When Ba3TiS4O in R3m is calculated with DFT (r2SCAN), the calculated lowest direct bandgap is 2.514 eV.

We ran DFT (r2SCAN) on ScAlO3 in Pmc21 and found that its ΔH<sub>f</sub> is -3.46 eV/atom.

When triclinic H<sub>3</sub>BOF<sub>4</sub> in P-1 (at 3 GPa) is calculated with PET-OMAD-S+D3(BJ) (machine-learned potential) (remark: without LO-TO splitting), the maximum zone-center phonon frequency (no LO-TO splitting) is 3116 cm^-1.

We ran MACE-MPA-0 (machine-learned potential) on tetragonal NiSc<sub>2</sub>Mg in P4/mmm and found that its frequency of the lowest Γ-point optical mode (negative values denote imaginary frequencies) is 110.7 cm^-1.

When monoclinic scandium(III) phosphate (ScPO<sub>4</sub>) in P2/c is calculated with vdW-DF, the hole conductivity effective mass (directional harmonic mean) is 1.937 mₑ.

When hexagonal TiSeTe in P6<sub>3</sub>mc is calculated with r2SCAN+rVV10, the a is 3.651 angstrom, the c is 13.19 angstrom, the theoretical density is 5.550 g/cm^3 and the ⟨d<sub>NN</sub>⟩ is 2.618 angstrom. Experimentally, TiSeTe (CdI2 type, P-3m1) has a density of 5.79 g/cm³ (X-ray diffraction).

We ran hybrid DFT (HSE06) on Ca2SSe in P-4m2 and found that its calculated lowest direct bandgap is 4.087 eV.

When tetragonal ordered LuW<sub>0.5</sub>Mo<sub>0.5</sub> in P4mm is calculated with DFT (PBEsol), the volume per atom is 20.7 A^3/atom.

When tetragonal AlGaAg<sub>2</sub>O<sub>4</sub> in I-4 is calculated with DD-r2SCANH, the calculated energy band gap is 2.94 eV.

When RaB2H6 in R3m is calculated with DD-RSH-CAM, the calculated lowest direct bandgap is 6.521 eV.

We ran hybrid DFT (HSE06) on spinel titanium disulphide (remark: doubtful: it includes the strain energy of another functional's geometry) and found that its ΔH<sub>f</sub> is -1.42 eV/atom. Experiment gives TiS2 (P-3m1) a formation enthalpy of -1.385 eV/atom (298.15 K).

We ran DFT (PBEsol) on Rb2KTcO4 in I-4 (at 7.5 GPa) (remark: without LO-TO splitting) and found that its maximum zone-center phonon frequency (no LO-TO splitting) is 830 cm^-1.

When tetragonal Na<sub>4</sub>Fr<sub>4</sub>Te<sub>3</sub>Se in I4mm (+3% uniaxial strain along [110]) is calculated with DFT (PBEsol) (remark: without LO-TO splitting), the maximum zone-center phonon frequency (no LO-TO splitting) is 181 cm^-1.

We ran DFT (PBEsol) on cubic SnCo<sub>2</sub>Sc in Fm-3m (-1.5% biaxial strain in the (001) plane) and found that its D(E) averaged from about 0.2 eV below to about 0.2 eV above E<sub>F</sub> is 0.405 states/eV per atom, its average v<sub>F</sub> is 3.876 10⁵ m/s, its spin polarization P close to the Fermi level is 72.43 %, its largest local magnetic moment (spin contribution) is 0.616 μ_B, its energy difference ΔE with respect to the unstrained lattice is 5.315 meV/atom and its average in-plane normal stress (+ tensile, − compressive) is -3.890 GPa. Measurements on unstrained SnCo2Sc (Fm-3m) find an ordered moment of 0.55 μB (for Co, magnetization at 5 K).

When AgInGa4S4Se4 in P-42m (+0.75% shear strain between [110] and [001]) is calculated with PET-OMAD-S (machine-learned potential), the energy difference ΔE with respect to the unstrained lattice is 0.070 meV/atom and the τ is 0.149 GPa.

When rhombohedral Pt<sub>2</sub>Ti<sub>2</sub>GeC in R3m is calculated with DFT (r2SCAN), the m<sub>e</sub>* is 0.41 mₑ.